{"compound": "YNiIr", "space_group": "Imma", "system": "1 + 1 superlattice", "method": "revPBE", "electronic density of states near the Fermi level (within about 0.4 eV) [states/eV per atom]": 0.816}
{"compound": "Pt2SeTe", "system": "2D form, bilayer, 180° twist, Se on top of Te", "method": "DFT (LDA)", "remark": "doubtful", "vacuum work function [eV]": 4.8}
{"compound": "LiNaSb2Se4", "space_group": "Pmm2, #25", "system": "superlattice with a 1 + 1 repeat", "method": "revTPSS", "remark": "doubtful: the gap is so narrow that the bands may be inverted", "conduction-band effective mass [m₀]": 0.05}
{"compound": "TiSeTe", "system": "sheet", "method": "DFT (LDA)", "remark": "doubtful: it includes the strain energy of another functional's geometry", "E_form [eV/atom]": -0.9}
{"compound": "CoNiGe4", "space_group": "P4/mmm", "method": "rSCAN", "remark": "doubtful: it includes the strain energy of another functional's geometry", "E_form [eV/atom]": -0.1}
{"compound": "AlC4CrTa2Ti4", "space_group": "P-6m2, #187", "system": "superlattice with a 1 + 1 repeat", "method": "PET-OMat-S (machine-learned potential)", "G_Hill [GPa]": 114.2, "VRH Young's modulus [GPa]": 287.9, "largest normal-mode wavenumber at the simulation cell's Brillouin-zone center [cm^-1]": 672.1}
{"compound": "GaInSe2", "system": "2D form, double layer, interlayer rotation 180°, Se–Se eclipsed across the interface", "method": "PBE+D3(BJ)", "remark": "doubtful", "electron affinity [eV]": 4.3}
{"compound": "Pt2NiPdSi4", "space_group": "Pm", "system": "1 + 1 superlattice", "method": "DFT-PBE", "mean atomic volume [Å³ per atom]": 15}
{"compound": "tungsten telluride (WTe2)", "system": "2D form, two monolayers in the same orientation, tellurium above tellurium", "method": "DFT-PBE", "theoretical minimum direct energy gap [eV]": 1.098}
{"compound": "FePt2Ni", "space_group": "Pmmm", "method": "PET-OMat-S (machine-learned potential)", "mean atomic volume [Å³ per atom]": 13}
{"compound": "indium monoselenide (InSe)", "system": "2D form, bilayer, one layer rotated by 180°, Se at the hollow site", "method": "SCAN", "electron affinity [eV]": 4.6}
{"compound": "AlInP2", "space_group": "Pmc2_1, #26", "method": "DFT (LDA)", "mean atomic volume [Å³ per atom]": 22}
{"compound": "Hf3Ti", "space_group": "P4/mmm, #123", "method": "DFT-PBE", "theoretical band-gap energy [eV]": 0.0}
{"compound": "CGaY3", "space_group": "Pm-3m, #221", "method": "SevenNet-l3i5 (machine-learned potential)", "mean atomic volume [Å³ per atom]": 23}
{"compound": "MoVS2Te2", "space_group": "P3m1", "method": "PBE+D3(BJ)", "E_form [eV/atom]": -0.6}
{"compound": "Ge2PtTi", "space_group": "Pmn2_1, #31", "method": "LAK", "mean atomic volume [Å³ per atom]": 17}
{"compound": "wurtzite MgSe", "space_group": "P63mc", "method": "PBE0", "theoretical band-gap energy [eV]": 4.3, "experiment": "MgSe (zincblende, F-43m): band gap = 4.0 eV"}
{"compound": "AlGaInN2Sb", "space_group": "Cm, #8", "system": "superlattice with a 1 + 1 repeat", "method": "PW91", "electronic density of states near the Fermi level (within about 0.4 eV) [states/eV per atom]": 0.183}
{"compound": "BrPZn2", "space_group": "P3m1, #156", "method": "PBE+D3(BJ)", "mean atomic volume [Å³ per atom]": 23}
{"compound": "Al4BaCaPb2Si2", "space_group": "P3m1, #156", "system": "superlattice with a 1 + 1 repeat", "method": "PBE+D3(BJ)", "electronic density of states near the Fermi level (within about 0.4 eV) [states/eV per atom]": 0.286}
{"compound": "hexagonal La2O3", "space_group": "P-3m1", "method": "DFT-PBEsol", "theoretical band-gap energy [eV]": 3.8, "experiment": "band gap = 5.5 eV (optical edge)"}
{"compound": "Pd2PtSnTe4", "space_group": "P-1, #2", "system": "superlattice with a 2 + 2 repeat", "method": "DFT-PBEsol", "E_form [eV/atom]": -0.3}
{"compound": "otavite (CdCO3)", "space_group": "R-3c", "method": "PW91", "hole conductivity effective mass (directional harmonic mean) [m₀]": 1.671}
{"compound": "PdPtNi2Zn4", "space_group": "Pmmm", "system": "2 + 2 superlattice", "method": "DFT-PBE", "mean nearest-neighbour (NN) distance of platinum for a coordination number of 12 [Å]": 2.710}
{"compound": "platinum(IV) sulfide (PtS2)", "system": "2D form, parallel-stacked bilayer with S directly above non-interfacial S", "method": "DFT-PBE", "electron affinity [eV]": 4.7}
{"compound": "PbI2", "system": "sheet, two layers, parallel, I over I", "method": "SCAN", "ionization energy [eV]": 6.5}
{"compound": "CaH4Sr", "space_group": "P4/nmm, #129", "system": "superlattice with a 2 + 2 repeat", "method": "DFT-PBE", "remark": "doubtful", "conduction-band effective mass [m₀]": 0.52}
{"compound": "palladium (Pd)", "method": "DFT-PBE", "Drude plasma energy ħω_p averaged over directions [eV]": 7.039, "direction-averaged resistivity scaling figure of merit (ρ0λ) [10⁻¹⁶ Ω m²]": 4.342, "experiment": "plasma energy = 6.5 eV (crystalline, Drude fit)"}
{"compound": "CoPd", "space_group": "P-6m2, #187", "method": "EAM (force field)", "mean atomic volume [Å³ per atom]": 13}
{"compound": "Al2AsGa2P2Sb", "space_group": "Pm, #6", "method": "PET-MAD-S 1.6 (machine-learned potential)", "G_Hill [GPa]": 38.62, "VRH Young's modulus [GPa]": 97.18, "largest normal-mode wavenumber at the simulation cell's Brillouin-zone center [cm^-1]": 426.8, "Poisson's ratio νH in the Hill approximation": 0.258, "Vickers hardness HV from an empirical formula [GPa]": 5.831, "vL (polycrystal) [km/s]": 5.401}
{"compound": "Heusler Ag2LiSn", "method": "DFT-PBEsol", "E_form [eV/atom]": -0.3}
{"compound": "AsIn4P2Sb", "space_group": "P-4m2, #115", "system": "superlattice with a 1 + 1 repeat", "method": "DFT-PBE", "E_form [eV/atom]": -0.2}